Simulation summary

formula  symmetry  functional  result  observed
tetragonal thorium oxysulfide (ThOS)  P4/nmm  hybrid DFT (HSE06)  calculated minimum direct band gap 2.00 eV; mass per unit volume 8.80 g cm⁻³; decomposition energy (negative if stable) -107 meV per atom  optical gap 2.22 eV (at an unstated temperature, by optical absorption, on a single crystal), density 8.78 g/cm³ (PbFCl type, X-ray density)
trigonal Nb3TeCl7  P3m1  hybrid DFT (HSE06)  calculated minimum direct band gap 1.58 eV  -
monoclinic MgZnMo2O8  C2/m  hybrid DFT (HSE06)  calculated minimum direct band gap 5.11 eV  -
tetragonal lithium metaborate (LiBO2)  I-42m  r2SCAN+rVV10  calculated minimum direct band gap 4.98 eV  LiBO2 (P21/c): optical gap 7.56 eV (vacuum-UV transmission cutoff)
monoclinic AgBiO2  P21/m  hybrid DFT (HSE06)  calculated minimum direct band gap 2.95 eV  -
RbCaH3  Pm-3m  DFT (r2SCAN)  calculated minimum direct band gap 3.77 eV  -
KSbSe2  R-3m  hybrid DFT (HSE06)  calculated minimum direct band gap 1.68 eV  -
La2ZnSnO6  P21/c  DFT (r2SCAN)  calculated minimum direct band gap 3.67 eV  -